## tetragonal Pb3PtBa in I4mm, tetragonal
HSE06 results
remark: without LO-TO splitting
highest zone-center phonon frequency: 130 cm⁻¹

## Si2Ge3C in Imm2, at 10 GPa
SevenNet-0 (machine-learned potential) results
remark: doubtful: it relaxed to a cell whose proportions differ from the given one's by over 8%; without LO-TO splitting
highest zone-center phonon frequency: 643 cm⁻¹

## tetragonal Ga2ZnGeN4 in I-42m, tetragonal, +3% equibiaxial strain in (001)
PBEsol results
remark: without LO-TO splitting
highest zone-center phonon frequency: 686 cm⁻¹

## 3R-tungsten(IV) sulfide in R3m, rhombohedral
GFN1-xTB (tight binding) results
remark: doubtful: it relaxed to a cell whose proportions differ from the given one's by over 8%; without LO-TO splitting
highest zone-center phonon frequency: 445 cm⁻¹
measured: WS2 (P63/mmc): highest zone-centre phonon = 438.3 cm⁻¹ (powder, 300 K, infrared reflectance)

## Ti2PdSb3 in P-4m2
PET-OMAD-S (machine-learned potential) results
remark: without LO-TO splitting
highest zone-center phonon frequency: 233 cm⁻¹

## orthorhombic TiNa2K2Te4 in C222, orthorhombic, +2% biaxial strain parallel to (100), zero out-of-plane strain
HSE06 results
remark: without LO-TO splitting
highest zone-center phonon frequency: 292 cm⁻¹

## tetragonal Pd7V in I4/mmm, tetragonal, uniaxial [110] strain of +2%
GFN1-xTB (tight binding) results
remark: without LO-TO splitting
highest zone-center phonon frequency: 204 cm⁻¹

## rhombohedral Zn2Mg2S3Te in R3m, rhombohedral, -0.75% equibiaxial strain in (0001)
SevenNet-l3i5 (machine-learned potential) results
remark: without LO-TO splitting
highest zone-center phonon frequency: 354 cm⁻¹

## TaPd2 in Immm, +3.6% biaxial strain in the (001) plane
PET-OMat-S (machine-learned potential) results
remark: without LO-TO splitting
highest zone-center phonon frequency: 200 cm⁻¹

## rhombohedral B2PSb in R3m, rhombohedral
PBEsol results
remark: without LO-TO splitting
highest zone-center phonon frequency: 777 cm⁻¹

## monoclinic Ga2Ca3Sb4 in C2/c, monoclinic
PBEsol results
remark: without LO-TO splitting
highest zone-center phonon frequency: 220 cm⁻¹

## monoclinic Sb4SSeTe4 in Pm, monoclinic
r2SCAN+D3(BJ) results
remark: without LO-TO splitting
highest zone-center phonon frequency: 227 cm⁻¹

## IrIn2 in Fm-3m
vdW-DF-C09 results
remark: without LO-TO splitting
highest zone-center phonon frequency: 153 cm⁻¹

## trigonal Al3Pt2 in P-3m1, trigonal
EAM (force field) results
remark: without LO-TO splitting
highest zone-center phonon frequency: 313 cm⁻¹

## 1T-platinum ditelluride
SevenNet-0 (machine-learned potential) results
remark: without LO-TO splitting
highest zone-center phonon frequency: 121 cm⁻¹

## trigonal Zn3CdMg2Te6 in P3m1, trigonal, +0.8% equibiaxial strain in (0001)
PBEsol results
remark: without LO-TO splitting
highest zone-center phonon frequency: 283 cm⁻¹

## orthorhombic calcium disulphide in Immm, orthorhombic
LC-ωPBE results
remark: without LO-TO splitting
highest zone-center phonon frequency: 552 cm⁻¹

## BaCdSn in P63/mmc
PBEsol results
remark: without LO-TO splitting
highest zone-center phonon frequency: 154 cm⁻¹

## monoclinic Sb2SSeTe in P21/m, monoclinic
rVV10 results
remark: without LO-TO splitting
highest zone-center phonon frequency: 239 cm⁻¹

## orthorhombic PtRhW in Imm2, orthorhombic
HSE06 results
remark: without LO-TO splitting
highest zone-center phonon frequency: 220 cm⁻¹

## ScCoFeGe2 in I-4m2, -2.25% biaxial strain in the (001) plane, other dimensions held
HSE06 results
remark: without LO-TO splitting
highest zone-center phonon frequency: 388 cm⁻¹

## orthorhombic SnCdS3 in Pnma, orthorhombic
PBEsol results
remark: without LO-TO splitting
highest zone-center phonon frequency: 338 cm⁻¹

## trigonal HfSc3Sb2C2 in P3m1, trigonal
PBEsol results
remark: without LO-TO splitting
highest zone-center phonon frequency: 528 cm⁻¹

## hexagonal MgBaSe2 in P63/mmc, hexagonal
r2SCAN results
remark: without LO-TO splitting
highest zone-center phonon frequency: 278 cm⁻¹